Simulation summary

formula  space group  system  expt.  theory  bulk modulus B [GPa]
Fe2CoNi8  C2/m  -  -  SevenNet-l3i5 (machine-learned potential)  169
PuZn2  Fd-3m  -  -  DFT (PBEsol)  80
cubic perovskite CsZnF3  -  -  -  DFT (PBEsol)  77
LiRhSi2O6  R3  -  -  CHGNet 0.3.0 (machine-learned potential)  187
Mg2BeCd3S6  P3m1  -  -  r2SCAN meta-GGA  63
BaSr2Zn4  Immm  -  -  PET-OMat-S (machine-learned potential)  25
RhPt8  I4/mmm  -  -  MACE-MPA-0 (machine-learned potential)  248
Sr5Bi2OS  P4/mmm  -  -  HSE06 hybrid DFT  42
MgZn3Te4  P-43m  -  -  DFT (PBEsol)  46
Ba2LaNbO6  C2/m  -  -  SevenNet-l3i5+D3(BJ) (machine-learned potential)  123
NbCo3Al2  P4/mmm  -  -  MACE-MPA-0 (machine-learned potential)  189
AlBSb2  R3m  -  -  PET-MAD-S 1.6 (machine-learned potential)  67
CuAgAl2S2Te2  C2  P1 ordered phase, 50% dissimilar pairs  -  MACE-MPA-0 (machine-learned potential)  49
Ba4CaTe5  R-3m  -  -  PET-OMat-S (machine-learned potential)  29
LiVC2O6  R-3  -  -  DFT (PBEsol)  76
TaCu2  Fd-3m  -  -  DFT (PBEsol)  196
RhPdIn2  P4/mmm  initial symmetry P4/mmm, configuration 1  -  HISS  158
WFe2Pt  I-4m2  -  -  DFT (PBEsol)  270
Sb4SSeTe4  Cm  -  -  PET-MAD-S 1.6+D3(BJ) (machine-learned potential)  33
NpSe  Pm-3m  -  NpSe (Fm-3m): bulk modulus = 60 GPa  PBEsol+D3(BJ)  108
MgGeS3  C2/c  -  -  MACE-MPA-0 (machine-learned potential)  46
TaRhCo4  F-43m  -  -  MACE-MPA-0 (machine-learned potential)  240
CuZnTe2  P3m1  -  -  SevenNet-l3i5 (machine-learned potential)  45
gadolinium aluminum garnet (Gd3Al5O12)  -  -  -  DFT (PBEsol)  178